{"compound": "gallium(II) sulfide", "space_group": "R3̄m, #166", "system": "two-dimensional (2D) nanosheet, number of layers: 3", "method": "HSE06@PBE", "VBM depth below vacuum [eV]": 6.22, "observed": "GaS (P63/mmc): ionisation energy 6.5 eV (ultraviolet photoemission in ultrahigh vacuum)"}
{"compound": "Br₆CdGe", "system": "two-dimensional (2D) nanosheet", "method": "optB88-vdW", "VBM depth below vacuum [eV]": 6.98}
{"compound": "lead(II) sulfide", "system": "slab model of the (001) surface, thickness ≈ 12 Å, Sn substituted for the outermost Pb", "method": "optB86b-vdW", "VBM depth below vacuum [eV]": 4.68}
{"compound": "KLaHf2O6", "space_group": "I-42m", "system": "(100) surface, 11.4 Å film", "method": "r²SCAN", "VBM depth below vacuum [eV]": 6.15}
{"compound": "MgSnAs₂ (magnesium tin arsenide)", "space_group": "R3m, #160", "system": "(112̄0) face, 8.6 Å slab", "method": "PBEsol", "VBM depth below vacuum [eV]": 5.13}
{"compound": "SSeW", "space_group": "Pm, #6", "system": "two-dimensional (2D) nanosheet, 1L", "method": "PBE+D3(BJ)", "remark": "doubtful", "VBM depth below vacuum [eV]": 5.02}
{"compound": "diamond-cubic Ge", "space_group": "Fd-3m", "system": "(111) surface, 16.4 Å film, hydrogen-capped", "method": "PBE", "VBM depth below vacuum [eV]": 4.38}
{"compound": "BaMgSi (barium magnesium silicide)", "space_group": "P4/nmm, #129", "system": "(100) face, 9.2 Å slab", "method": "r²SCAN", "VBM depth below vacuum [eV]": 2.48}
{"compound": "ordered CuIn₀.₅Al₀.₅O₂(112̄0) surface", "space_group": "P3̄m1, #164", "system": "7.7 Å slab", "method": "PBE+D3", "VBM depth below vacuum [eV]": 4.40}
{"compound": "Mg₃SSe₂(101̄0) surface", "space_group": "P3̄m1, #164", "system": "6.6 Å slab", "method": "r²SCAN", "VBM depth below vacuum [eV]": 4.42}
{"compound": "Li₃LaBi₂ intermetallic", "system": "slab model of the (101̄0) surface, film thickness ~12 Å", "method": "PBEsol", "VBM depth below vacuum [eV]": 3.74}
{"compound": "boron nitride", "space_group": "P6̄m2, #187", "system": "two-dimensional (2D) nanosheet, number of layers: 4", "method": "LDA", "remark": "doubtful", "VBM depth below vacuum [eV]": 6.17}
{"compound": "CsCl-type CsI", "space_group": "Pm-3m", "system": "(110) surface, 6.6 Å film", "method": "HSE06", "VBM depth below vacuum [eV]": 5.71, "observed": "CsI (Pm-3m): ionisation energy 6.45 eV (photoelectric threshold)"}
{"compound": "indium monosulfide", "space_group": "P6̄m2, #187", "system": "two-dimensional (2D) nanosheet, number of layers: 4", "method": "LDA", "VBM depth below vacuum [eV]": 6.01}
{"compound": "InGaN2", "system": "(11-20) film, about 8 Å thick (on the ordered crystal's own axes)", "method": "HSE06@PBE", "VBM depth below vacuum [eV]": 6.07}
{"compound": "Rb₃Bi intermetallic", "system": "slab model of the (0001) surface, thickness ≈ 12 Å, K substituted for the outermost Rb", "method": "PBE", "VBM depth below vacuum [eV]": 2.41}
{"compound": "ordered HgS₀.₅Se₀.₅(112̄0) surface", "space_group": "P3m1, #156", "system": "4.3 Å slab", "method": "PBEsol", "VBM depth below vacuum [eV]": 5.50}
{"compound": "ordered GeS₀.₅Se₀.₅(010) surface", "space_group": "Cm, #8", "system": "7.7 Å slab", "method": "RPBE", "VBM depth below vacuum [eV]": 4.75, "observed": "GeS0.5Se0.5 (alloy, Pnma): ionisation energy 5.6 eV (XPS)"}
{"compound": "ClCsITl(110) surface", "space_group": "P4mm, #99", "system": "3.5 Å slab", "method": "PBEsol", "VBM depth below vacuum [eV]": 4.84}
{"compound": "BiSb₃Se₂Te₄", "space_group": "Cm, #8", "system": "two-dimensional (2D) nanosheet, 1L", "method": "PBE+D3(BJ)", "VBM depth below vacuum [eV]": 4.99}
{"compound": "B3 zinc(II) oxide(110) surface", "system": "4.8 Å slab", "method": "PBEsol", "VBM depth below vacuum [eV]": 5.89, "observed": "ZnO (P63mc): ionisation energy 7.92 eV"}
{"compound": "PbSiGe2", "space_group": "R3m", "system": "(11-20) surface, 4.2 Å film", "method": "PBEsol", "VBM depth below vacuum [eV]": 4.73}
{"compound": "lanthanum lutetium oxide(001) surface", "space_group": "Pnma, #62", "system": "5.8 Å slab", "method": "PBE", "VBM depth below vacuum [eV]": 5.24}
{"compound": "tantala(010) surface", "space_group": "Cmmm, #65", "system": "13.0 Å slab", "method": "PBEsol", "VBM depth below vacuum [eV]": 5.64}